Simulation summary

Crystal & Space group & Case & Functional & Remark & Result & observed \\
\hline
zinc(II) chloride & #137 & - & HISS & - & calculated band gap 6.14 eV & - \\
Sc3Bi2 & #166 & - & hybrid DFT (HSE06) & - & lowest optical phonon at the zone centre (negative if imaginary) -25.98 cm⁻¹ & - \\
K2HOCl & #11 & +2% uniaxial deformation along [001], cell otherwise fixed & sX-LDA & - & calculated band gap 4.97 eV & - \\
Mo2Ru3Al & #123 & - & optB88-vdW & doubtful: it includes the strain energy of another functional's geometry & energy of formation -0.18 eV per atom & - \\
TiSnS3Se & #6 & pressurized to 4 GPa & rVV10 & - & volume 20.8 Å³ per atom & - \\
AlB2-type zirconium boride & #191 & - & PET-MAD-S 1.6 (machine-learned potential) & - & lowest optical phonon at the zone centre (negative if imaginary) 421.6 cm⁻¹ & - \\
V2HfWS8 & Pmm2 & - & rVV10 & - & bulk modulus 50 GPa & - \\
ordered Cd0.2Hg0.4Zn0.4S & #160 & - & SevenNet-0 (machine-learned potential) & - & elastic constant C44 14.68 GPa; Poisson's ratio (Hill average) 0.356; longitudinal speed of sound in a polycrystal 3.731 km/s; transverse speed of sound in a polycrystal 1.764 km/s; elastic Debye temperature 204.7 K & - \\
Al2B3P4As & #160 & - & hybrid DFT (HSE06) & - & energy of formation -0.28 eV per atom & - \\
V3W5 & #229 & - & DFT-PBEsol & - & volume 14.6 Å³ per atom & - \\
Ni5Al3 & #229 & - & DFT-PBEsol & - & energy of formation -0.54 eV per atom & - \\
RbKAuAs & #11 & -1.5% isotropic strain within the (010) plane & DFT-PBEsol & - & lowest optical phonon at the zone centre (negative if imaginary) 41.88 cm⁻¹ & - \\
Nb3W & Fm-3m & - & hybrid DFT (HSE06) & - & bulk modulus 213 GPa & - \\
TiIr6Rh & #225 & - & DFT-PBEsol & - & longitudinal speed of sound in a polycrystal 5.735 km/s; transverse speed of sound in a polycrystal 3.357 km/s; elastic Debye temperature 459.9 K & - \\
Bi2InS4Cl & C2/m & - & r2SCAN+D3(BJ)-ATM & - & mean electronic relative permittivity 8.343; long-wavelength refractive index (mean over directions) 2.889 & - \\
Hf2CuIr & #225 & - & DFT (LDA) & doubtful & mean Fermi velocity 3.983 10⁵ m/s & - \\
ZnO2 & Pa-3 & +3% biaxial strain in the (001) plane & AM05 & - & lowest optical phonon at the zone centre (negative if imaginary) 108.0 cm⁻¹ & - \\
Ru3Ni2 & #65 & - & DFT-PBEsol & - & bulk modulus 292 GPa & - \\
ordered Cd0.125Zn0.875Te & #156 & - & r2SCAN+D3(BJ) & - & hole mass (harmonic mean over directions) 0.382 m_e & - \\
CaLaZr2O6 & #155 & - & DFT-PBEsol & - & density of states within about 0.2 eV of the Fermi level 0.442 states/eV per atom & - \\
Ca2AgPt3 & #166 & - & hybrid DFT (HSE06) & - & calculated band gap 0.00 eV & - \\
27R-SiC & R3m & - & vdW-DF-C09 & - & calculated band gap 1.97 eV & SiC (4H, P63mc): band gap = 3.26 eV (300 K) \\
AgSb & #225 & - & DFT (LDA) & - & density of states within about 0.2 eV of the Fermi level 0.476 states/eV per atom; mean Fermi velocity 11.89 10⁵ m/s; Drude plasma energy (mean over directions) 9.182 eV; resistivity times mean free path, ρλ (mean over directions) 7.296 10⁻¹⁶ Ω m² & - \\
BeO & P42/mnm & +1% uniaxial strain along [001] & PET-MAD-S 1.6 (machine-learned potential) & - & volume 7.1 Å³ per atom & unstrained BeO (P42/mnm): volume = 6.97 Å³/atom (diffraction) \\